{"compound": "orthorhombic Zr3Ge3N8", "space_group": "Imm2, orthorhombic", "system": "-1% uniaxial deformation along [001]", "method": "PBE", "mean atomic volume [Å^3/atom]": 12.5}
{"compound": "hexagonal Ti", "space_group": "P6/mmm, hexagonal", "method": "PET-MAD-S 1.6 (machine-learned potential)", "mean atomic volume [Å^3/atom]": 17.1, "expt.": "Ti (P63/mmc): volume 17.66 Å³/atom (diffraction)"}